DFT results

DFT (PBE) predicts that MgZn2O3 (Cm) (+1% biaxial strain in the (001) plane) has a volume of 12.4 Å³/atom. PET-MAD-S 1.6 (machine-learned potential) predicts that SnGe3Si12 (R3m) (+0.75% biaxial strain parallel to (0001)) has a volume of 21.7 Å³/atom. DFT (PBEsol) predicts that GeSi7 (P3m1) has a volume of 20.4 Å³/atom. In experiments on Al2Cu (I4/mcm), the volume is 14.96 Å³/atom (diffraction). EAM (force field) gives fluorite-type Al2Cu (Fm-3m) a volume of 17.0 Å³/atom. DFT (PBEsol) predicts that Pt2PdRuGe2Si2 (Pm) has a volume of 15.0 Å³/atom. Measurements on unstrained ZrO2 (P42/nmc) find a volume of 11.16 Å³/atom (diffraction). rigid-ion Morse (force field) predicts that ZrO2 (P42/nmc) (+1% biaxial strain in the (110) plane) (remark: doubtful) has a volume of 11.2 Å³/atom. Stillinger-Weber (force field) predicts that Cd7S5Se2 (R3m) (-1% axial strain in the [1-100] direction) has a volume of 25.5 Å³/atom. DFT (LDA) gives ScGe2SbS5 (P3m1) a volume of 20.0 Å³/atom.